Calculated properties

| Compound | Space group | System | Method | Remark | Result | observed |
|---|---|---|---|---|---|---|
| TiCoBi | F-43m | - | PET-OMat-S (machine-learned potential) | - | formation energy -0.29 eV atom⁻¹ | - |
| TaW2MoSe8 | P3m1 | (0001)-plane biaxial strain: -1.2% | GFN1-xTB (tight binding) | - | N(E) within ~0.4 eV of E_F 0.304 states/eV per atom; E(ε) − E(0) 3.197 meV per atom; average in-plane stress (tensile positive) -2.225 GPa | - |
| Au4InP | F-43m | in the unit cell of Au4InAs | DFT (PBE) | doubtful | N(E) within ~0.2 eV of E_F 0.389 states/eV per atom | - |
| LuYAl2O6 | P4/mmm | - | HSE06@PBE | - | calculated band-gap energy 4.78 eV | - |
| NiFeO3 | R32 | - | DFT (PBE) | - | magnetic moment per atom 0.00 Bohr magnetons per atom | - |
| B2 MgAu | - | (111)-plane biaxial strain: +1.5% | DFT (PBE) | - | N(E) within ~0.2 eV of E_F 0.291 states/eV per atom; Fermi-surface average of v_F 13.28 10⁵ m/s; E(ε) − E(0) 3.912 meV per atom; average in-plane stress (tensile positive) 2.333 GPa | - |
| TiSiO4 | F-43m | under +2.4% shear between [110] and [001] | rigid-ion Morse (force field) | - | lowest zone-center optical phonon frequency (negative if imaginary) 60.98 1/cm | - |
| WReSe3Te | P3m1 | at 6 gigapascals | r2SCAN+rVV10 | - | N(E) within ~0.2 eV of E_F 0.536 states/eV per atom | - |
| CaCdO2 | P4/mmm | +2.4% biaxial strain in the (001) plane | DFT (PBE) | - | lattice parameter a 3.480 Å; cell parameter along the c axis 4.713 Å; volumetric mass density 5.368 g cm⁻³; mean nearest-neighbour distance 2.356 Å; smallest first-neighbour distance of oxygen 2.356 Å; maximum distance from O to its first-shell neighbors 2.461 Å | - |
| ordered CdS0.25Se0.25Te0.5 | Pm | (001)-plane biaxial strain: +3% | B3PW91 | doubtful: the step to a band edge, which was taken from another method's bands, may not hold here | calculated smallest valence-to-conduction band gap at the same k-point 0.803 eV | - |
| CdCl2 | P-4m2 | - | MACE-MPA-0+D3(BJ) (machine-learned potential) | - | formation energy -1.20 eV atom⁻¹ | CdCl2 (R-3m): formation enthalpy -391 kJ/mol (298 K, thermochemical tables) |
| MnPtNi2 | Pmm2 | - | DFT (PBE) | - | N(E) within ~0.2 eV of E_F 0.885 states/eV per atom; spin polarization P close to the Fermi level 3.28 %; maximum spin magnetic moment on a single atom 3.432 μB | - |